1. ZrGeTe (P4/nmm), (100) surface, 3.8 Å film: DFT-r2SCAN WF 4.5 eV
2. ordered Ge0.3Si0.7 (R3m), Al atom occupying a Ge lattice site (site 2 of 3), 1 in every 9 substituted: DFT-PBEsol (remark: doubtful: it includes the strain energy of another functional's geometry) substitutional energy 0.9 eV
3. Al2NiTa (I-4m2), (100) facet, slab thickness = 7.5 Å: DFT-PBE density of states within about 0.2 eV of the Fermi energy 0.774 states/eV per atom
4. ordered Al0.75Ga0.25As (P-43m): DFT (LDA) E_form -0.5 eV/atom
5. ordered AlAs0.2Sb0.8 (Cm): AM05 volume per atom 28 Å3/atom
6. TaMoSe4 (Cm), sheet, 1 layer: PBE+D3(BJ) E_form -0.6 eV/atom
7. Ge4MnNb, (100) film, t_film ≈ 8 Å, surface ∥ parent {001}_tet, Pb replacing the outermost Ge: DFT-r2SCAN (remark: doubtful) WF 4.3 eV
8. titanium monosilicide (Cmmm), (100) facet, slab thickness = 10.8 Å: DFT (LDA) WF 4.1 eV
9. aluminum (I4/mmm): DFT-r2SCAN density of states within about 0.4 eV of the Fermi energy 0.357 states/eV per atom
10. AgLiTa2Te6 (C2/m): DFT-PBE density of states within about 0.4 eV of the Fermi energy 0.223 states/eV per atom
11. ordered Cd0.5Hg0.5S (R3m), Ga atom occupying a Cd lattice site, 1 in every 7 substituted: DFT (LDA) calculated largest gap near EF 0.209 eV, calculated ε(lowest unoccupied) − ε(highest occupied) 0.000 eV
12. NbSi4Ti (F222), (110) facet, slab thickness = 4.1 Å: DFT-PBEsol average nearest-neighbor distance 2.485 Å, distance between the top and bottom atomic planes of the slab 2.269 Å, shortest interatomic distance 2.451 Å
13. copper aluminate spinel: PBE+U volume per atom 10 Å3/atom [experiment: volume 9.33 Å³/atom (diffraction)]
14. Bi2Te3-type indium(III) telluride (R-3m), (11-20) facet, slab thickness = 8.6 Å: DFT-PBEsol (remark: doubtful: the gap is so narrow that the bands may be crossed or inverted) calculated minimum direct band gap 0.070 eV [experiment: bulk In2Te3 (F-43m): smallest direct gap 1.14 eV (298 K)]
15. aluminum antimonide, (110) film, ~9 Å thick: SCAN ionization potential 5.1 eV
16. BaTiO3 (Amm2), neutral O interstitial, under +2.4% of biaxial strain in the (001) plane, 30-atom cell, from the pure elements: MACE-MPA-0 (machine-learned potential) formation energy E_f 2.1 eV